Computed values

Q: What does rSCAN give for FePO4 (space group Cmcm) (spins alternating (001) planes)?
A: The theoretical lowest direct bandgap is 1.416 eV.

Task: estimate the r²SCAN result for Al4P2AsSb (space group Cm) (on the lattice of Ga4P2AsSb).
Answer: theoretical lowest direct bandgap 1.221 eV

Task: estimate the GLLB-SC result for quartz (SiO2) (space group No. 154) (uniaxial strain ∥ [0001]: -1%).
Answer: theoretical lowest direct bandgap 10.04 eV
As measured, unstrained SiO2 (P42/mnm) has an optical gap of 8.75 eV (single crystal, 290 K, optical absorption threshold).

Q: What does DFT-LDA give for sinoite (Si2N2O) (shear strain of +4.5% between the [001] and [100] directions)?
A: The theoretical lowest direct bandgap is 4.734 eV.

Task: estimate the PBEsol+D3 result for tetragonal InAlP2 (space group No. 115) ((001) in-plane biaxial strain of -1%).
Answer: theoretical lowest direct bandgap 1.535 eV
In the lab, In0.5Al0.5P (zincblende random alloy, F-43m) shows a smallest direct gap of 2.6 eV (film, low-temperature optical absorption).

Q: What does GW (G0W0 from LDA) give for cubic HfO2 (at 12 GPa)?
A: The theoretical lowest direct bandgap is 5.684 eV.
Experiment gives HfO2 (monoclinic, P21/c) at ambient pressure a smallest direct gap of 5.61 eV (powder, 300 K, diffuse reflectance).

Task: estimate the GLLB-SC result for orthorhombic GeSiO4 (space group No. 65) (uniaxial strain ∥ [100]: +1%).
Answer: theoretical lowest direct bandgap 4.881 eV

Q: What does GGA-PBE give for monoclinic Ge2SiN4 (space group No. 9) ((001) in-plane biaxial strain of -1.2%)?
A: The theoretical lowest direct bandgap is 3.036 eV.

Q: What does r2SCAN+D3(BJ)-ATM give for orthorhombic TiSi3O8 (space group No. 65)?
A: The theoretical lowest direct bandgap is 2.233 eV.

Q: What does HSE give for NaInSe2 (space group R-3m)?
A: The theoretical lowest direct bandgap is 2.143 eV.

Q: What does SCAN give for trigonal WMo2S4Se2 (space group No. 156) (uniaxial strain ∥ [1-100]: +2.25%)?
A: The theoretical lowest direct bandgap is 0.855 eV.

Task: estimate the HSE06@PBE result for rhombohedral Ge3Si3N8 (space group No. 146).
Answer: theoretical lowest direct bandgap 4.705 eV

Q: What does HSE06@PBE give for hexagonal SiC (space group No. 186)?
A: The theoretical lowest direct bandgap is 4.136 eV.
Experiment gives SiC (3C, F-43m) a smallest direct gap of 6.0 eV (298 K).

Task: estimate the PBEsol0 result for SnGeS2 (space group Pmn21) (+1.8% shear strain between [001] and [100]).
Answer: theoretical lowest direct bandgap 2.197 eV

Task: estimate the GGA-PBEsol result for LuTaO4 (space group P2/c).
Answer: theoretical lowest direct bandgap 4.229 eV

Task: estimate the HSEsol result for CuPt-ordered InGaAs2.
Answer: theoretical lowest direct bandgap 0.154 eV
In the lab, Ga0.5In0.5As (alloy, F-43m) shows a band gap of 0.72 eV (polycrystal, 300 K, direct, n = 5e16 to 2.5e18 cm-3, photoconductivity).

Task: estimate the HSE06@PBE result for tetragonal InAl2Sb3 (space group No. 119).
Answer: theoretical lowest direct bandgap 1.630 eV

Task: estimate the mBJ result for monoclinic Ga5AlN6 (space group No. 8).
Answer: theoretical lowest direct bandgap 3.409 eV

Task: estimate the HSE result for orthorhombic CdSeO3 (space group No. 62) ((010) in-plane biaxial strain of +2.4%).
Answer: theoretical lowest direct bandgap 4.857 eV

Q: What does TASK give for trigonal LiBSe2 (space group No. 156) ((0001) in-plane biaxial strain of -1.5%)?
A: The theoretical lowest direct bandgap is 1.082 eV.

Q: What does DFT-LDA give for rhombohedral Ga2TeSe (space group No. 160) (uniaxial ε_[1-100] = +2.25%, ε⊥ = 0)?
A: The theoretical lowest direct bandgap is 0.288 eV.
As measured, GaTe0.5Se0.5 (alloy, monoclinic, C2/m) has a band gap of 1.8 eV (nanostructure, photoluminescence).

Task: estimate the PBE0@PBE result for Al2SiO5 (space group C2/c).
Answer: theoretical lowest direct bandgap 8.672 eV
Experiment gives Al2SiO5 (Pnma) a band gap of 9.1 eV (single crystal, XPS valence edge plus core-level electron energy loss onset).

Task: estimate the HSE06@PBE result for tetragonal CsSn2Br5 (space group No. 140).
Answer: theoretical lowest direct bandgap 3.426 eV
Experimentally, CsSn2Br5 (I4/mcm) has a band gap of 3.3 eV (powder, diffuse reflectance).

Task: estimate the GGA-PBEsol result for Al4SeS3 (space group Pm).
Answer: theoretical lowest direct bandgap 1.822 eV